{"compound": "CaFeO3", "space_group": "R-3c", "method": "r²SCAN+U", "volume [Å³ per atom]": 10.7}
{"compound": "HfO₂S₂Zr", "space_group": "R3m", "method": "r²SCAN+rVV10", "volume [Å³ per atom]": 16.6}
{"compound": "NaLiN", "space_group": "I4/mmm", "method": "r²SCAN+rVV10", "volume [Å³ per atom]": 16.7}
{"compound": "H₆MgNi₂Ti", "space_group": "Amm2", "method": "r2SCAN", "volume [Å³ per atom]": 7.2}
{"compound": "Mg₃V₂O₈ (magnesium orthovanadate)", "space_group": "R3̄m", "method": "r2SCAN", "volume [Å³ per atom]": 10.9}
{"compound": "Li₃P₂Y", "space_group": "P3̄m1", "method": "r2SCAN", "volume [Å³ per atom]": 16.1}
{"compound": "As₂Hg₅", "space_group": "I2₁3", "method": "HSE06+D3", "volume [Å³ per atom]": 29.7}
{"compound": "RbCoO2", "space_group": "Cmcm", "method": "r2SCAN", "volume [Å³ per atom]": 19.5}
{"compound": "H₃NaO₈S₂", "space_group": "P1", "method": "r²SCAN+rVV10", "volume [Å³ per atom]": 11.3}
{"compound": "CrSbS₃ (chromium antimony trisulfide)", "space_group": "Pnma", "method": "r²SCAN+rVV10", "volume [Å³ per atom]": 20.3}
{"compound": "B₄O₁₂Sc₃Ti", "space_group": "R32", "method": "PBE", "volume [Å³ per atom]": 10.3}
{"compound": "S₄N₂ (tetrasulfur dinitride)", "space_group": "P4₂nm", "method": "r²SCAN+D4", "volume [Å³ per atom]": 19.8}
{"compound": "NiMn₂O₄ (nickel manganite)", "space_group": "Fdd2", "experiment": "NiMn2O4 (Fd-3m): volume 10.77 Å³/atom (diffraction)", "method": "r²SCAN+U", "volume [Å³ per atom]": 10.8}
{"compound": "Li2Ni3F12", "space_group": "P312", "method": "r2SCAN", "volume [Å³ per atom]": 9.8}
{"compound": "B₃ReU", "space_group": "P6₃/mmc", "experiment": "volume 11.40 Å³/atom (diffraction)", "method": "PBE", "volume [Å³ per atom]": 11.4}
{"compound": "Cs₃O₃Sc", "space_group": "C2/m", "method": "r2SCAN", "volume [Å³ per atom]": 25.0}
{"compound": "Al₈La₃Sr", "space_group": "P4̄m2", "method": "r2SCAN", "volume [Å³ per atom]": 22.6}
{"compound": "CoFeF6", "space_group": "P4/mmm", "method": "r²SCAN+U", "volume [Å³ per atom]": 14.0}
{"compound": "CsInS2", "space_group": "I4/mcm", "method": "PBE", "volume [Å³ per atom]": 31.9}
{"compound": "Cl₆KVW", "space_group": "P3", "method": "r²SCAN+U", "volume [Å³ per atom]": 29.4}
{"compound": "NaSr2Bi7", "space_group": "Cmmm", "method": "r2SCAN", "volume [Å³ per atom]": 32.2}
{"compound": "BaN₅Pa₂Ti", "space_group": "Immm", "method": "r2SCAN", "volume [Å³ per atom]": 14.7}
{"compound": "AuBa₂Bi", "space_group": "Fm3̄m", "method": "PBE", "volume [Å³ per atom]": 36.8}
{"compound": "Br₆MnV₂", "space_group": "Pnn2", "method": "r²SCAN+rVV10", "volume [Å³ per atom]": 25.3}
{"compound": "B₄FeMn₃", "space_group": "Pm", "method": "PBE", "volume [Å³ per atom]": 8.3}
{"compound": "F₆LiV₂", "space_group": "R3", "method": "r²SCAN+U", "volume [Å³ per atom]": 11.7}
{"compound": "Cs3NaSe", "space_group": "Pm-3m", "method": "PBE", "volume [Å³ per atom]": 70.9}
{"compound": "Na3SnF5", "space_group": "P2/m", "method": "r2SCAN", "volume [Å³ per atom]": 16.2}
{"compound": "Ag₄Cu₄O₇", "space_group": "I4̄m2", "method": "r2SCAN", "volume [Å³ per atom]": 12.6}
{"compound": "IrO₄Ta", "space_group": "Imma", "method": "r2SCAN", "volume [Å³ per atom]": 11.1}
{"compound": "Ag3VO4", "space_group": "C2", "system": "no spin", "experiment": "Ag3VO4 (C2/c): volume 14.58 Å³/atom (100 K, diffraction)", "method": "r2SCAN", "volume [Å³ per atom]": 14.8}
{"compound": "LaRhTe", "space_group": "P6₃mc", "method": "r²SCANh", "volume [Å³ per atom]": 24.4}